Calculated properties

With DFT (r2SCAN), we obtain for the cesium bismuth oxide CsBiO₂ [#15] an electronic permittivity by r2SCAN of 3.76.
Calculations on Al₇LiN₁₀Si₂ [#4] with DFT (r2SCAN) yield an electronic permittivity by r2SCAN of 4.17.
Calculations on the bismuth cadmium oxide BiCdO₃ [#146] with DFT (r2SCAN) yield an electronic permittivity by r2SCAN of 7.53.
With DFT (r2SCAN), we obtain for beta-trisilicon tetranitride an electronic permittivity by r2SCAN of 4.00. Experiment gives Si3N4 (P63/m) an electronic permittivity of 4.
Calculations on half-Heusler lithium zinc nitride with DFT (r2SCAN) yield an electronic permittivity by r2SCAN of 6.46.
With DFT (r2SCAN), we obtain for the magnesium cadmium phosphide MgCd₂P₂ [#164] an electronic permittivity by r2SCAN of 11.92.
Calculations on scheelite-type potassium tetraoxorhenate(VII) with DFT (r2SCAN) yield an electronic permittivity by r2SCAN of 2.64.
Calculations on CClO₃PbRb [#187] with DFT (r2SCAN) yield an electronic permittivity by r2SCAN of 3.28.
With DFT (r2SCAN), we obtain for lead zirconate titanate 50/50 [#160] an electronic permittivity by r2SCAN of 6.10. When PbZr0.5Ti0.5O3 (perovskite, P4mm) is measured, the electronic permittivity is 5.64 (film, spectroscopic ellipsometry).
With DFT (r2SCAN), we obtain for ClITl [#14] an electronic permittivity by r2SCAN of 4.95.
Calculations on BiGaO3 [Pc] with DFT (r2SCAN) yield an electronic permittivity by r2SCAN of 5.04.
Calculations on Be3WN4 [P63mc] with DFT (r2SCAN) yield an electronic permittivity by r2SCAN of 5.72.
Calculations on lanthanum diselenide [#14] with DFT (r2SCAN) yield an electronic permittivity by r2SCAN of 11.15.
Calculations on Sr4N2HCl [R-3m] with DFT (r2SCAN) yield an electronic permittivity by r2SCAN of 4.67.
With DFT (r2SCAN), we obtain for NbSF3 [Imm2] an electronic permittivity by r2SCAN of 2.97.
With DFT (r2SCAN), we obtain for tin difluoride [#40] an electronic permittivity by r2SCAN of 3.15.